Computed values

Task: estimate the HSE06+D3 result for InB31N32 in Imm2.
Answer: volume 9 Å³/atom

Task: estimate the r2SCAN result for tetragonal As1 Cu1 Pb1 in P4/nmm.
Answer: volume 21 Å³/atom

Task: estimate the r2SCAN+U result for tetragonal Ba3 Hf2 O7 in I4/mmm.
Answer: volume 16 Å³/atom

Q: What does HSE06 give for diopside (CaMgSi2O6) in C2/c?
A: The volume is 11 Å³/atom.
In experiments on CaMgSi2O6 (C2/c), the volume is 10.98 Å³/atom (diffraction).

Q: What does r2SCAN+U+rVV10 give for NaNiIO6 in P312?
A: The volume is 12 Å³/atom.

Task: estimate the r2SCAN result for Ti3Si2 in P4/mbm.
Answer: volume 15 Å³/atom

Task: estimate the r2SCAN+rVV10 result for LN-type ZnSnO3.
Answer: volume 11 Å³/atom

Task: estimate the r2SCAN+rVV10 result for wolframite-type InVO4.
Answer: volume 11 Å³/atom
In experiments on InVO4 (Cmcm), the volume is 13.53 Å³/atom (diffraction).